First-principles data

CaAg2V2O7 (space group I4/mmm) by r2SCAN meta-GGA => largest spin moment on one atom 0.000 μB
EuCoInSn3 (space group Cmmm) by PBE+U => largest spin moment on one atom 6.750 μB
Na4FeO3 (space group Cc), magnetic moments reversed on every other (001) plane by r2SCAN meta-GGA => largest spin moment on one atom 3.508 μB, energy relative to the ferromagnetic start -12.24 meV per Fe atom
Hf9Mn4B (space group P63/mmc) by DFT (PBE) => largest spin moment on one atom 0.930 μB
HfVO4 (space group P-4m2) by LAK => largest spin moment on one atom 1.104 μB
MoReSe4 (space group P-6m2) by DFT-LDA (remark: doubtful) => largest spin moment on one atom 0.000 μB
Li2MnV3O8 (space group R3m) by RPBE => largest spin moment on one atom 4.069 μB
Cs3RbV2F12 (space group P-4m2) by r2SCAN meta-GGA => largest spin moment on one atom 0.960 μB
CdCo2O3 (space group P3m1) by revPBE (remark: not the ground state) => largest spin moment on one atom 2.485 μB
NbVO4 (space group Cmmm) by DFT (PBEsol) (remark: not the ground state) => largest spin moment on one atom 1.105 μB
RbAgNiO2 (space group Cccm) by r2SCAN meta-GGA => largest spin moment on one atom 1.510 μB
Cs2CoSe2 (space group Ibam) by DFT (PBEsol) (remark: not the ground state) => largest spin moment on one atom 2.124 μB
Y3BiMn4O14 (space group R-3m) by r2SCAN meta-GGA => largest spin moment on one atom 2.980 μB
MoFe2Al (space group I4/mmm), -4.5% biaxial strain in the (001) plane by r2SCAN meta-GGA => largest spin moment on one atom 2.408 μB, energy relative to the unstrained cell 39.31 meV/atom, mean in-plane stress, positive in tension -7.459 GPa
Cu2CoSnS4 (space group Fmm2) by DFT (PBEsol) => largest spin moment on one atom 1.814 μB
Li2CuW2O8 (space group P-1), +3% uniaxial strain along [100] by DFT (PBE) => largest spin moment on one atom 0.594 μB, energy relative to the unstrained cell 3.121 meV/atom, uniaxial stress, positive in tension 3.232 GPa; vs experimental value: unstrained Li2CuW2O8 (P-1): ordered moment 0.65 μB (for Cu, 1.5 K, neutron powder diffraction)
NaMnAlF6 (space group P321) by r2SCAN meta-GGA => largest spin moment on one atom 4.650 μB
NiAs2O6 (space group P-31m) by HSE03 => largest spin moment on one atom 1.766 μB; vs experimental value: ordered moment 2.11 μB (for Ni)
spinel FeIn2S4, magnetic moments reversed on every other (001) plane by HSE03 => largest spin moment on one atom 3.345 μB
CaV2F10 (space group C2) by r2SCAN meta-GGA => largest spin moment on one atom 0.960 μB
Mn2Fe2V2O9 (space group P-3c1) by PBE+U => largest spin moment on one atom 4.560 μB
K3MnCu2F9 (space group P4/mmm) by PBE+U => largest spin moment on one atom 4.550 μB
KRb3Ni2O4 (space group Amm2), ε_biax = +2.4% in the (001) plane, all other strains zero by WC => largest spin moment on one atom 1.187 μB
BaMn2P2 (space group I4/mmm) by HSE06 hybrid DFT (remark: not the ground state) => largest spin moment on one atom 3.554 μB; vs experimental value: ordered moment 4.2 μB (ThCr2Si2-type tetragonal, powder, for Mn, neutron diffraction)
LuMn3B4O12 (space group R32) by PBE+U => largest spin moment on one atom 4.110 μB
CuGaO2 (space group P3m1) by HSE06 hybrid DFT => largest spin moment on one atom 0.106 μB
H4MnO2BrCl (space group Cm) by LDA+U => largest spin moment on one atom 4.501 μB
Ba2ZrRuO6 (space group C2/m) by DFT (PBE) => largest spin moment on one atom 1.380 μB
VMoSSe3 (space group P3m1) by HSE06 hybrid DFT => largest spin moment on one atom 1.254 μB
AgAuCrO3 (space group C2/c) by r2SCAN meta-GGA => largest spin moment on one atom 2.760 μB
MnGa4 (space group Im-3m) by rVV10 => largest spin moment on one atom 1.148 μB; vs experimental value: ordered moment 0.8 μB (for Mn, at 1.5 K, by neutron powder diffraction, on a polycrystal)
RbFeMo2O8 (space group P-3m1) by r2SCAN meta-GGA => largest spin moment on one atom 4.180 μB; vs experimental value: RbFeMo2O8 (P-3): ordered moment 3.9 μB (for Fe)